Simulation summary

With rMS-RPBEl, we obtain for kotulskite (palladium monotelluride) (+2.4% biaxial strain in the (10-10) plane) a calculated band gap of 0.00 eV. When unstrained PdTe (P63/mmc) is measured, the band gap is 0 eV (a metal, no gap). With HSE06, we obtain for IrNiGeSi (Pmc2₁) a calculated band gap of 0.00 eV. Calculations on B₃GaSb₄ (P3m1) with r²SCAN+D4 yield a calculated band gap of 0.00 eV. Calculations on Zr₂AuAl₂ (P4/mbm) with N12 yield a calculated band gap of 0.00 eV.